| Formula | Symmetry | System | Method | Remark | Result | measured |
|---|---|---|---|---|---|---|
| Zr2La2O7 pyrochlore | - | - | r²SCAN+rVV10 | - | compression modulus 174 GPa | bulk modulus = 168 GPa (powder, synchrotron XRD in a diamond anvil cell) |
| tetragonal WP | I41md, tetragonal | (110)-oriented surface, 3.4 Å film | DFT (PBEsol) | - | DOS within ~0.2 eV of E_F 1.056 states/eV per atom | - |
| trigonal CuCo | P-3m1, trigonal | (10-10)-oriented surface, 6.5 Å film | RPBE | - | DOS within ~0.2 eV of E_F 0.792 states/eV per atom; spin polarisation of the electronic states near the Fermi level -60.28 %; largest atomic spin magnetic moment 1.814 μ_B | - |
| tetragonal Sn2KCl5 | I4/mcm, tetragonal | In-for-Sn substitution, 12.5% In | DFT (r2SCAN) | - | total spin magnetic moment of the cell 1 μ_B; largest atomic spin magnetic moment 0.264 μ_B | - |
| brucite-type H2CdO2 | - | 2D slab, 1 layer | DFT (r2SCAN) | - | valence band maximum below the vacuum level 4.66 eV | - |
| rhombohedral TiSrO3 | R3m, rhombohedral | - | DFT (PBE) | - | V/N 12.3 Å³/atom | TiSrO3 (Pm-3m): volume = 11.91 Å³/atom (diffraction) |
| trigonal Ti2ZrN3 | P-3m1, trigonal | neutral Zr-on-Ti antisite defect, 24-atom cell, from the pure elements | WC | doubtful: it includes the strain energy of another functional's geometry | formation enthalpy 0.08 eV | - |
| rhombohedral BiSnSbTe4 | R3m, rhombohedral | 2D slab, 2 layers | DFT (LDA) | doubtful | valence band maximum below the vacuum level 5.03 eV | - |
| low quartz (SiO2) | - | (0001)-oriented surface, 5.5 Å film | SevenNet-l3i5+D3(BJ) (machine-learned potential) | - | surface energy σ 2.43 J/m2 | SiO2 (quartz, P3121): mean surface energy = 0.78 J/m² (powder) |
| B1 ZrC | - | O-for-C substitution, 1 in 16 | DFT (PBE) | - | DOS within ~0.4 eV of E_F 0.188 states/eV per atom | - |
| orthorhombic TiZrPb2O6 | Pmm2, orthorhombic | neutral Zr-on-Pb antisite defect, 30-atom cell | DFT (r2SCAN) | - | calculated largest spacing between adjacent energy levels near the Fermi level 3.035 eV; calculated E_LUMO − E_HOMO 0.000 eV | - |
| cubic AlCuRu | F-43m, cubic | Cd-for-Al substitution, 1 in 8 | DFT (r2SCAN) | - | substitution energy 1.52 eV | - |
| SnSi5 | I-4m2 | neutral Si-on-Sn antisite, 30-atom cell, Si-rich | PW91 | doubtful: it includes the strain energy of another functional's geometry | formation enthalpy -0.11 eV | - |
| rhombohedral W4Ti | R-3m, rhombohedral | (0001)-oriented surface, 9.2 Å film | revPBE | - | DOS within ~0.2 eV of E_F 0.813 states/eV per atom | - |
| fluorite-type CoSi2 | - | (111)-oriented surface, 9.2 Å film | DFT (PBEsol) | - | WF 5.22 eV | CoSi2 (Fm-3m): work function = 4.77 eV (photoemission in ultrahigh vacuum) |
| rhombohedral In2AlScO6 | R3, rhombohedral | - | DFT (PBEsol) | - | elastic Debye temperature θ_D 539.7 K | - |